Computed values

Within PET-OMAD-S (machine-learned potential), trigonal TiSi2C3 (P3m1) is found to have a lowest zone-center optical phonon frequency (negative if imaginary) of 124.5 cm⁻¹, a direction-averaged lattice contribution to the thermal conductivity at 300 K of 122.2 W m⁻¹ K⁻¹, an in-plane (⊥ c) lattice thermal conductivity at 300 K of 151.2 W m⁻¹ K⁻¹, a κL along the c axis at 300 K of 64.33 W m⁻¹ K⁻¹ and a mean κ_lat of the monoisotopic crystal at T = 300 K of 137.9 W m⁻¹ K⁻¹.
Within BLYP, CaCd2GeSi (I4mm) is found to have a formation energy per atom of -0.14 eV/atom.
tetragonal boron phosphide (BP) (P4_2/mnm) was studied in r2SCANh, where its calculated minimum vertical band gap equals 2.022 eV. When BP (F-43m) is measured, the smallest direct gap is 4.25 eV (film, photo- and electroreflectance).
Within DFT (r2SCAN), MgPb3S3Se (R3m) (remark: without LO-TO splitting) is found to have a maximum zone-center phonon frequency (no LO-TO splitting) of 274 cm⁻¹.
Within DFT (r2SCAN), monoclinic Cs3RbAuI2Cl (Pm) is found to have an atomic volume of 50.0 A^3/atom.
WTi2SiC4 (P3m1) was studied in PET-OMat-S (machine-learned potential), where its K0 equals 180 GPa.
Within DFT-PBEsol, orthorhombic BaAgIn2Ge (Imm2) is found to have a bulk resistivity at room temperature of 34.2 micro-ohm cm.
cubic CuInC4N4 (P-43m) was studied in DD-r2SCANH, where its calculated minimum vertical band gap equals 6.751 eV.
B1 zirconium monocarbide (-3% (110) biaxial strain) was studied in DFT-PBEsol (remark: without LO-TO splitting), where its maximum zone-center phonon frequency (no LO-TO splitting) equals 535 cm⁻¹. Measurements on unstrained ZrC (Fm-3m) find a zone-centre TO phonon of 13 THz, or 434 cm⁻¹ (zone-centre optical mode, TO and LO not distinguished).
Within DFT-PBEsol, cubic V3Mo5 (Im-3m) is found to have a K0 of 254 GPa.
rhombohedral C2Si3Ge5 (R3m) was studied in DFT-PBEsol, where its formation energy per atom equals 0.46 eV/atom.
Within r2SCAN+SOC, tetragonal LaFeGe3 (I4mm) (-2.25% (001) biaxial strain) is found to have a density of states within about 0.2 eV of the Fermi energy of 0.456 states/eV per atom, a strain energy Es of 12.43 meV per atom and a half-trace of the in-plane stress tensor (compression negative) of -4.933 GPa.
cubic Fr2MoAgI6 (Fm-3m) was studied in PBEsol+SOC, where its maximum atom-resolved spin moment equals 2.401 μ_B and its largest magnitude of the atomic orbital moment μL equals 0.004 μ_B.
Within DFT-PBEsol, orthorhombic W2Ru3Ag3 (Amm2) is found to have a density of states within about 0.2 eV of the Fermi energy of 0.612 states/eV per atom, a Voigt–Reuss–Hill shear modulus of 93.11 GPa, a Hill-averaged Young's modulus of 243.0 GPa, a VRH Poisson's ratio of 0.305, an isotropic aggregate VP of 4.911 km s⁻¹ and a S-wave velocity of the polycrystalline material of 2.602 km s⁻¹.
Co2AlSi (Fm-3m) (+1.6% biaxial strain in the (110) plane) was studied in HISS (remark: without LO-TO splitting), where its maximum zone-center phonon frequency (no LO-TO splitting) equals 382 cm⁻¹.
Within HSE12, In3Al2AsSb4 (R3m) (at 0.5 GPa) is found to have a calculated band gap of 0.57 eV.
tetragonal RhAlCu4 (P4/mmm) was studied in DFT-PBEsol, where its atomic volume equals 12.1 A^3/atom.
Within v2-sregTM, NiMoO3 (R-3) is found to have a density of states within about 0.2 eV of the Fermi energy of 0.322 states/eV per atom, a spin polarization around the Fermi energy of 65.42 % and a maximum atom-resolved spin moment of 1.372 μ_B.
Within DFT-PBEsol, monoclinic KNaZr2O6 (Cm) is found to have a CBM effective mass of 1.13 m_0.
Within DFT (r2SCAN), orthorhombic SnSi5C2 (Amm2) is found to have a lowest zone-center optical phonon frequency (negative if imaginary) of 93.24 cm⁻¹.
Within PBEsol+DMFT, tetragonal CoPt4Cd (P4/mmm) is found to have a maximum long-time d-shell magnetic moment in the paramagnetic phase of 1.546 μ_B, a maximum short-time (τ = 0) d-shell moment of 1.860 μ_B and a quasiparticle mass renormalisation of 2.877.
Within DFT-PBEsol, Sr2P2O7 (C2/m) (+3.38% shear strain between [001] and [010]) is found to have a lowest zone-center optical phonon frequency (negative if imaginary) of 48.74 cm⁻¹, a relative permittivity εr (electronic contribution, averaged over directions) of 2.735 and a directionally averaged long-wavelength refractive index of 1.654.
BaCaAu2Ag2 (P-3m1) was studied in r2SCAN+D3(BJ) (remark: doubtful: it includes the strain energy of another functional's geometry), where its formation energy per atom equals -0.55 eV/atom.
VNi (P21/m) was studied in CHGNet 0.3.0 (machine-learned potential) (remark: without LO-TO splitting), where its maximum zone-center phonon frequency (no LO-TO splitting) equals 263 cm⁻¹.
Within rVV10, monoclinic PNO2F6 (C2/m) (3 GPa) is found to have a calculated minimum vertical band gap of 3.573 eV.
Within PET-OMAD-S+D3(BJ) (machine-learned potential), rhombohedral Al4P3As (R3m) is found to have a lowest zone-center optical phonon frequency (negative if imaginary) of 61.19 cm⁻¹, a direction-averaged lattice contribution to the thermal conductivity at 300 K of 40.88 W m⁻¹ K⁻¹, an in-plane (⊥ c) lattice thermal conductivity at 300 K of 48.82 W m⁻¹ K⁻¹ and a mean κ_lat of the monoisotopic crystal at T = 300 K of 40.88 W m⁻¹ K⁻¹.
HgAl2SeTe3 (P1) was studied in hybrid DFT (HSE06), where its calculated minimum vertical band gap equals 1.968 eV.
Within hybrid DFT (HSE06), tetragonal InSn (P4/mmm) (4 GPa) (remark: without LO-TO splitting) is found to have a maximum zone-center phonon frequency (no LO-TO splitting) of 101 cm⁻¹.
Within hybrid DFT (HSE06), tetragonal CaTiPt2Sn (I-4m2) is found to have a calculated band gap of 0.00 eV.
orthorhombic magnesium silicon nitride (Pna2_1) (+1.6% (001) biaxial strain) was studied in r2SCAN+D4, where its strain energy Es equals 6.731 meV per atom and its half-trace of the in-plane stress tensor (compression negative) equals 6.499 GPa.
K6Ag2IBr3 (C2) was studied in HISS (remark: without LO-TO splitting), where its maximum zone-center phonon frequency (no LO-TO splitting) equals 128 cm⁻¹.
monoclinic CdHg3Se4 (Cm) was studied in DFT-PBEsol, where its atomic volume equals 28.7 A^3/atom.